Computed values

Within PBEsol, hexagonal La2O3 in P-3m1 (-1% biaxial strain in the (0001) plane) is found to have a mean atomic volume of 15.8 Å³/atom. In the lab, unstrained La2O3 (Ia-3) shows a volume of 18.62 Å³/atom (diffraction).